Calculations on a film with its surfaces parallel to the (110) planes of Co5Pt4 intermetallic (about 11 Å thick ({100} on the underlying cubic axes), with Ni for the outermost Co) with HSE06 yield a vacuum work function of 4.8 eV.
Calculations on Ti substituting for I in CsIO3 [Pmn21] (1 in 6) with PBEsol (remark: doubtful: it relaxed to a cell whose proportions differ from the given one's by over 8%) yield a calculated largest Eg near the Fermi energy of 1.796 eV and a calculated energy gap between occupied and unoccupied states of 0.812 eV. Experimentally, undoped CsIO3 (R3m) has a band gap of 4.2 eV (powder).
Calculations on a (110) film of SnAu (about 15 Å thick, with Al for the outermost Sn) with HLE17 yield a density of states within about 0.2 eV of the Fermi energy of 0.445 states/eV per atom.
With HSE06, we obtain for the (010) surface of BeZnSe2 [Pmn21] (7.6 Å film) an electron affinity (EA) of 2.7 eV.
Calculations on IrRh2Ni2Al5 intermetallic [No. 160] with OFR2 (remark: doubtful: it includes the strain energy of another functional's geometry) yield a ΔHf of -0.9 eV/atom.
Calculations on lithium uranium nitride (Li2UN2) [No. 164] with mBEEF (remark: doubtful: it includes the strain energy of another functional's geometry) yield a ΔHf of -1.0 eV/atom.
With r²SCAN, we obtain for the (010) surface of BiSeI [Pnma] (8.5 Å film) an electron affinity (EA) of 3.9 eV. When BiSeI (Pnma) is measured, the electron affinity is 4.1 eV (film, UPS ionisation energy minus the measured optical gap).
With PBEsol, we obtain for BeZn2STe2 [No. 186] a C13 of 32.92 GPa, a C33 of 131.3 GPa, a C44 of 23.71 GPa, a VRH Poisson's ratio of 0.286, a longitudinal acoustic velocity (polycrystalline average) of 4.400 km s⁻¹ and a transverse wave speed cT in a polycrystalline solid of 2.409 km s⁻¹.
Calculations on a neutral V(Cu) center in Ti2MoCu intermetallic [No. 225] (32-atom cell) with N12 yield a density of states within about 0.4 eV of the Fermi energy of 0.854 states/eV per atom.
With r²SCAN, we obtain for Cu2SiS3(100) surface [No. 36] (16.2 Å film) an ionization potential of 5.2 eV.
With WC, we obtain for LiGaSeS [No. 24] (remark: doubtful: it includes the strain energy of another functional's geometry) a ΔHf of -1.0 eV/atom.
Calculations on an O(N) center in zinc tungsten nitride (Zn3WN4) [No. 121] (1 in 16) with r²SCAN yield a unit-cell parameter a of 4.648 angstrom, a unit-cell edge length c of 9.047 angstrom, an average of the 4 shortest interatomic distances from the doping site of 2.079 angstrom and a volume change per atom of 0.696 %.
With PBEsol, we obtain for a neutral Al(Fe) center in TiFe2Al intermetallic [No. 225] (32-atom cell, from the pure elements) an E_f of 0.5 eV.
With HSE06+D3(BJ), we obtain for Ge substituting for As in Bi4As2Se3 [P-3m1] (1 in 8) (remark: doubtful: it includes the strain energy of another functional's geometry) a substitution energy E_sub of 1.2 eV.
Calculations on an I(Se) center (site 5 of 5) in Mg2Cd4Se5Te [No. 1] (1 in 20) with r²SCAN+D3(BJ)-ATM (remark: doubtful: it includes the strain energy of another functional's geometry) yield a substitution energy E_sub of 1.2 eV.
With HSE12s, we obtain for Li substituting for Pt (next to 11 Pt and 1 Ti) in TiPt8 [I4/mmm] (6.25% Li) a density of states within about 0.4 eV of the Fermi energy of 0.539 states/eV per atom.
With r²SCAN, we obtain for In3GaPAs3 [No. 8] a cell volume per atom of 26 Å^3/atom.
Calculations on the (10-10) surface plane of Ta5Mo intermetallic [No. 164] (8.0 Å film) with r²SCAN+SOC yield a density of states within about 0.2 eV of the Fermi energy of 1.230 states/eV per atom.
Calculations on an In(Au) center in Co2AuSn intermetallic [No. 47] (under +1% of biaxial strain in the (100) plane ({110} on the underlying tetragonal axes), 25% In) with AM05 yield a density of states within about 0.4 eV of the Fermi energy of 1.162 states/eV per atom, a spin polarisation near the Fermi level of -27.59 %, a net μ_spin per cell of 2.428 μB and a largest local magnetic moment (spin contribution) of 0.343 μB.
Calculations on the (001) surface plane of magnesium nickel arsenide (MgNi4As2) [No. 136] (3.7 Å film) with r²SCAN+rVV10 yield a vacuum work function of 4.6 eV.
Calculations on Ir2Rh intermetallic [No. 139] with PBEsol yield a density of states within about 0.2 eV of the Fermi energy of 0.985 states/eV per atom and a mean Fermi velocity ⟨vF⟩ of 6.236 10⁵ m/s.
With HISS, we obtain for a two-dimensional crystal of LiH2N [No. 15] (2 layers) an electron affinity (EA) of 1.0 eV.
Calculations on a Pd(Ga) center in delafossite silver gallate [No. 166] (1 in 7) with r²SCAN yield a net μ_spin per cell of 0.935 μB and a largest local magnetic moment (spin contribution) of 0.572 μB.
Calculations on Hf10Zn4AlGa [Cmmm] with HSE06 yield a ΔHf of -0.2 eV/atom.